Computed values

Within DFT (PBE), CaZrGe2Si2 (Imm2) is found to have a formation energy of -0.28 eV/atom.
Experiment gives PbSnO3 (Fd-3m) a volume of 15.39 Å³/atom (diffraction). cubic perovskite lead metastannate (Pm-3m) was studied in PET-OMAD-S (machine-learned potential), where its mean atomic volume equals 13.5 A^3/atom.
Cr4Mn19B2C4 (Imm2) was studied in DFT (PBE), where its cell parameter a equals 7.374 angstrom, its cell length b equals 10.50 angstrom and its c lattice constant equals 7.367 angstrom.
Ge4S2SeTe (Pm) (-2% equibiaxial strain in (001)) was studied in rev-vdW-DF2, where its cell parameter a equals 4.201 angstrom, its cell length b equals 3.833 angstrom, its c lattice constant equals 11.40 angstrom, its density equals 5.143 g cm⁻³, its ⟨d_NN⟩ equals 2.535 angstrom and its minimum first-shell distance around Te equals 2.766 angstrom.
Within PET-OMat-S (machine-learned potential), La2Sc2InN5 (C2/m) (remark: without LO-TO splitting) is found to have a highest-frequency Γ mode without LO–TO splitting of 549 cm⁻¹.
InGa2AlO6 (R3) (uniaxially strained by +1% along [0001]) was studied in DFT (PBE), where its strain energy E_s equals 0.587 meV per atom and its applied uniaxial stress (σ > 0 for tension) equals 2.368 GPa.
Experiment gives Ni (Fm-3m) a saturation moment per atom of 0.6 μB (bulk value). nickel (Ni) was studied in DFT (PBE), where its magnetization M equals 0.63 μB/atom.
Pb2CGe (P-4m2) was studied in PBEsol+SOC (remark: doubtful: it includes the strain energy of another functional's geometry), where its formation energy equals 1.05 eV/atom.
GeTiO4 (P-3m1) (P-3m1 ordered phase, 25% dissimilar pairs) was studied in rigid-ion Morse (force field), where its energy difference ΔE with respect to the P-6m2 ordered configuration equals 8.099 meV per atom.
When TeO2 (P43212) is measured, the volume is 14.66 Å³/atom (diffraction). Within DFT (PBE), alpha-tellurium(IV) oxide is found to have a mean atomic volume of 15.5 A^3/atom.
As measured, SnS (Pnma) has a longitudinal speed of sound of 3715 m/s, or 3.715 km/s (ultrasonic pulse echo) and a transverse speed of sound of 1701 m/s (ultrasonic pulse echo). As measured, SnS (phase not stated) has a Debye temperature of 270 K (80 K). rock-salt stannous sulfide (Fm-3m) was studied in PW91, where its v_L (polycrystal) equals 4.412 km s⁻¹, its polycrystalline shear wave velocity equals 2.510 km s⁻¹ and its elastic Debye temperature θ_D equals 284.9 K.
Within HSEsol, full-Heusler NbFe2Al (Fm-3m) (+1.5% equibiaxial strain in (001)) (remark: doubtful: the step to a band edge, which was taken from another method's bands, may not hold here) is found to have a calculated direct band gap of 1.589 eV.
caesium azide (CsN3) (P4/mmm) was studied in PET-OMAD-S (machine-learned potential), where its lowest zone-center optical phonon frequency (negative if imaginary) equals 89.60 cm⁻¹.
Hg6S5Se (P3m1) was studied in DFT (PBE), where its mean atomic volume equals 27.7 A^3/atom.
Within PET-OMAD-S (machine-learned potential), SnCd2Se3 (I4/mmm) is found to have a formation energy of -0.46 eV/atom.
B2NP (P-6m2) was studied in rev-vdW-DF2, where its formation energy equals 0.12 eV/atom.